First-principles data

Formula  Space group  System  Theory  Remark  Result  experimental value
V₂WSi₂  P4/mbm  point defect As_{Si}, site fraction 1/12  r²SCAN  -  DOS near EF (about ±0.4 eV) 0.721 states/eV per atom  -
LaCuIn (101̄0)  P6̄2m  6.4-Å-thick slab  PBEsol  -  WF 2.8 eV  -
TaRhCuGa  F4̄3m  -  HISS  -  calculated bandgap 0.4 eV  -
Mg₃La₄Ge (110)  P4/mmm  5.6-Å-thick slab  PET-MAD-S 1.6 (machine-learned potential)  -  surface energy per unit area 0.9 J m⁻²  -
Nb₂Ir₆AlSi₃  I4mm  -  r²SCAN  -  DOS near EF (about ±0.4 eV) 0.447 states/eV per atom  -
HfRuPtSi2  I-4m2  Co substituting for Pt, 1 in 5  r²SCAN  -  length of lattice vector a 3.935 Å; unit-cell edge length c 9.787 Å; average distance from the dopant site to its 4 nearest neighbors 2.247 Å; volume change per atom -1.497 %  -
La₅Ag₃ (110)  P4/mmm  8.0-Å-thick slab  r²SCAN  -  WF 2.8 eV  -
ZrTi₅C₆  P3̄m1  point defect Va_{C}⁰ (site 2 of 3), supercell size: 48 atoms, reference: pure elements  PET-OMAD-S (machine-learned potential)  -  defect formation enthalpy ΔHf 0.9 eV  -
BaTiV₂O₈ (101̄0)  P3̄m1  9.5-Å-thick slab  LDA+U  doubtful: it includes the strain energy of another functional's geometry  surface energy per unit area 1.2 J m⁻²  -
CdZn₂O₃ (010)  Cc  10.1-Å-thick slab  PBEsol  -  valence band maximum below the vacuum level 5.7 eV  -
Tl5In3C6  Pm  -  r²SCAN  -  mean interatomic distance between thallium and its 3 nearest neighbouring atoms 2.387 Å  -
W₂Pd  P4/nmm  -  PBEsol  -  bulk modulus B0 290 GPa  -
Nb₂FePd  P4/mmm  -  PBEsol+DMFT  -  highest long-lived on-site d-electron moment in the paramagnetic (PM) phase 0.448 μ_B; max. d-shell μ_inst 1.808 μ_B  -
Pb₄Sn₄Se₂Te₅S  C2/m  -  PBEsol  -  bulk modulus B0 49 GPa  -
VGa₃ (100)  I4/mmm  3.7-Å-thick slab  HSE06  -  DOS near EF (about ±0.2 eV) 0.446 states/eV per atom; maximum local spin moment 2.713 μ_B  -
KLi₂SbSe₄ (100)  I4̄2m  10.5-Å-thick slab  LDA  -  valence band maximum below the vacuum level 5.8 eV  -
TiV2N  P4/nmm  (100) surface, 7.5 Å film  HSE06  -  calculated bandgap 0.0 eV  -
InNiSb  F4̄3m  -  r²SCAN  -  atomic volume 20 Å^3/atom  -
Ga₈N₂As₃PSb₂  C2  -  PBEsol  -  atomic volume 20 Å^3/atom  -
L10 CoPt  -  -  MS-B86bl  -  DOS near EF (about ±0.4 eV) 0.864 states/eV per atom; degree of spin polarisation around EF -52.91 %; maximum local spin moment 2.051 μ_B  ordered moment = 1.7 μB (for Co, on a powder)
Al₂ZrO₅  Cmcm  -  optB86b-vdW  doubtful: it includes the strain energy of another functional's geometry  formation energy per atom -3.3 eV/atom  -
ZnCdHg₂S₃Se  Pm  -  LDA  doubtful: it includes the strain energy of another functional's geometry  ΔH_mix relative to Cd₂Hg₂S₃Se (Pm) and Zn₂Hg₂S₃Se (Pm) 4.215 meV atom⁻¹  -
YLuSb₂O₈  C2  -  r²SCAN  -  formation energy per atom -2.6 eV/atom  -
WIr3  -  (100) film, about 9 Å thick ({0001} on the underlying hexagonal axes), with Ni for the outermost Ir  HISS  -  WF 4.9 eV  -
Sr₂IrZn  R3m  -  PBEsol  -  atomic volume 31 Å^3/atom  -
Sc2S2Te  Cm  -  TM  -  calculated bandgap 0.2 eV  -
Ti₂NbGe₆  C222  -  r²SCAN  -  atomic volume 16 Å^3/atom  -
Ge3C  Imm2  (100) surface, 9.3 Å film  r²SCAN  -  surface energy per unit area 0.0 J m⁻²  -
MgWO₄  C2/c  ultrathin sheet, 2-layer slab  vdW-DF-cx  -  electron effective mass 2.23 m0  -
La₂Rh₃AuGa₄  P4̄m2  point defect Oᵢ⁰, simulation box of 30 atoms  optB88-vdW  -  DOS near EF (about ±0.4 eV) 0.641 states/eV per atom  -
In₇GaP₅As₃  P3m1  point defect Va_{In}⁰ (site 1 of 7), supercell size: 48 atoms, reference: pure elements  LDA  doubtful: it includes the strain energy of another functional's geometry  defect formation enthalpy ΔHf 4.0 eV  -
Mg₂Pt (101)  I4/mcm  18.9-Å-thick slab  rMS-RPBEl  doubtful  DOS near EF (about ±0.2 eV) 0.326 states/eV per atom  -